Ta6SnC5 [No. 194] by r²SCAN -> V/N 13 Å3/atom
Ti4SnO10 [No. 2] by HSE -> V/N 11 Å3/atom
CaBiO2Cl [P21/m] by r2SCAN+rVV10 -> V/N 19 Å3/atom
Y2MgSiO6 [No. 14] by r2SCAN0 -> V/N 10 Å3/atom
Li7Sr8Mg3Ga8Al14N31 [P1] by r²SCAN -> V/N 12 Å3/atom
Na6Pt2O [Fm-3m] by r²SCAN -> V/N 20 Å3/atom
Nb7O8 [No. 65] by r²SCAN -> V/N 12 Å3/atom
In2AlAs3 [No. 9] by r2SCAN+rVV10 -> V/N 26 Å3/atom
Mn15O16 [Immm] by r2SCAN+U -> V/N 11 Å3/atom
Zr3O3N2 [No. 63] by r²SCAN -> V/N 14 Å3/atom
MnP-type VS by BEEF-vdW -> V/N 14 Å3/atom [measured: volume = 14.11 Å³/atom (diffraction)]
YGa2 [No. 141] by r²SCAN -> V/N 21 Å3/atom [measured: YGa2 (P6/mmm): volume = 21.10 Å³/atom (diffraction)]